optB86b-vdW run on beta-InSe in P63/mmc, sheet, 1 layer finished: calculated energy band gap = 1.6 eV [lab value: bulk InSe (P63/mmc): band gap 1.34 eV (12 K, photoluminescence)]
PBE+D3(BJ) run on rhombohedral WS2 finished: calculated energy band gap = 0.9 eV [lab value: optical gap 2.07 eV (3R)]
r2SCAN meta-GGA run on AuAlTe2 in P3m1, (11-20) surface, 4.4 Å film finished: calculated energy band gap = 2.2 eV
r2SCAN meta-GGA run on tetragonal BaWO4 finished: calculated energy band gap = 5.1 eV
PBE+D3(BJ) run on BaZrTe6 in Amm2, isolated sheet, 2 layers finished: calculated energy band gap = 0.0 eV
r2SCAN meta-GGA run on CsKSn4Cl10 in I422 finished: calculated energy band gap = 3.3 eV
PBE+D3(BJ) run on BiSb3Se4Te2 in Pm, isolated sheet, 2 layers finished: calculated energy band gap = 0.5 eV
HSE06 hybrid DFT run on Sc2GaN3 in P-3m1, (10-10) surface plane, 10.9 Å film finished: calculated energy band gap = 2.0 eV
HSE06@PBE run on monoclinic HfO2 finished: calculated energy band gap = 5.8 eV [lab value: band gap 5.7 eV (monoclinic)]
DFT-LDA run on KNaAu2 in P4/mmm finished: calculated energy band gap = 0.0 eV
DFT (PBEsol) run on delafossite PtCoO2, (11-20) surface plane, 8.4 Å film finished: calculated energy band gap = 0.0 eV [lab value: bulk PtCoO2 (delafossite 3R, R-3m): band gap 0 eV (metallic, no gap)]
r2SCAN0 run on Sc4InAl2GaN8 in P2/m finished: calculated energy band gap = 3.0 eV
HSE06 hybrid DFT run on Ga2AlNAs2 in Imm2, (010) surface, 3.8 Å film finished: calculated energy band gap = 1.5 eV
DFT (PBEsol) run on wurtzite MgTe in P63mc, (10-10) surface plane, 15.8 Å film finished: calculated energy band gap = 2.4 eV [lab value: bulk MgTe (β, wurtzite, P63mc): band gap 3.49 eV (direct)]
DFT (PBEsol) run on CaH2 in P42/mnm finished: calculated energy band gap = 2.5 eV
HSE06@PBE run on 6R-PbI2 in R-3m finished: calculated energy band gap = 2.8 eV [lab value: PbI2 (hexagonal, P-3m1): band gap 2.57 eV]
HSE06 hybrid DFT run on HfTiO4 in Pmmm finished: calculated energy band gap = 3.3 eV [lab value: HfTiO4 (orthorhombic, Pbcn): optical gap 3.42 eV (nanostructure, nanocrystalline sputtered film, allowed indirect transition, optical transmission)]
PW91 run on wurtzite AlN, (10-10) surface plane, 8.1 Å film finished: calculated energy band gap = 2.5 eV [lab value: bulk AlN (2H, P63mc): band gap 6.2 eV (direct)]
HSE06@PBE run on Al2PAs in R3m, (11-20) surface plane, 3.9 Å film finished: calculated energy band gap = 2.9 eV
DFT (PBE) run on MgH2WO5 in P-1 finished: calculated energy band gap = 4.5 eV
HSE06@PBE run on rocksalt PbSe in Fm-3m finished: calculated energy band gap = 0.8 eV [lab value: band gap 0.27 eV (halite)]
HSE06@PBE run on Mo2SeS3 in Cm, sheet, 1 layer finished: calculated energy band gap = 2.2 eV [lab value: Mo2SeS3 (alloy, P63/mmc): optical gap 1.79 eV (1 layer, photoluminescence)]
DFT (PBEsol) run on Hf2ZrSeS5, isolated sheet finished: calculated energy band gap = 0.9 eV
HSE06@PBE run on Mg2SSe in R3m, (11-20) surface, 8.3 Å film finished: calculated energy band gap = 3.8 eV
HSE06 hybrid DFT run on Sn4Si3Ge in Cm finished: calculated energy band gap = 0.2 eV
vdW-DF-cx run on WSTe in Pm, isolated sheet, 2 layers finished: calculated energy band gap = 0.0 eV
HSE06@PBE run on SnGe2SeTe2 in Cm, (010) surface plane, 4.2 Å film finished: calculated energy band gap = 0.9 eV
DFT (PBE) run on β-AlGaO3 in C2/m, (100) surface, 11.8 Å film finished: calculated energy band gap = 3.0 eV [lab value: AlGaO3 (alloy, R-3c): band gap 6.45 eV (film, XPS energy-loss onset)]
DFT-LDA run on PbZnTe2 in P63mc finished: calculated energy band gap = 0.2 eV
HSE06@PBE run on SnGeN2 in Ima2, (010) surface plane, 7.7 Å film finished: calculated energy band gap = 1.9 eV
HSE06@PBE run on Sn2GeSeTe2 in P3m1, (11-20) surface plane, 6.4 Å film finished: calculated energy band gap = 0.9 eV
DFT (PBEsol) run on SrTe2O6 in Cmcm finished: calculated energy band gap = 1.9 eV